La₂InGa (P4/mmm)
functional: PBEsol
mean atomic volume: 28 Å3/atom

Ba₄Hg₂AsP₃ (Cm)
functional: PBEsol
mean atomic volume: 30 Å3/atom

cubic BAs
functional: LDA
mean atomic volume: 13 Å3/atom
measured: volume 13.63 Å³/atom (diffraction)

Ta₄W₃Mo₄ (C2/m)
functional: r2SCAN
mean atomic volume: 16 Å3/atom

Ti₃Ir₂CoInGaAl (Pm)
functional: MACE-MPA-0 (machine-learned potential)
mean atomic volume: 15 Å3/atom

Zn₂Si (Fm3̄m)
functional: TM
mean atomic volume: 16 Å3/atom

Pd₁₆AgAu (C2/m)
functional: r2SCAN
mean atomic volume: 15 Å3/atom

TlTaSe₃ (Pnma)
functional: r2SCAN
mean atomic volume: 27 Å3/atom

LiYBr₄ (P2/m)
functional: rev-vdW-DF2
mean atomic volume: 29 Å3/atom

Al₃PAs₂ (Cmc2₁)
functional: PBEsol
mean atomic volume: 22 Å3/atom

LaPd₆Te₂ (I4mm)
functional: PBEsol
mean atomic volume: 20 Å3/atom

AgBO₂ (C2/c)
functional: MACE-MPA-0 (machine-learned potential)
mean atomic volume: 13 Å3/atom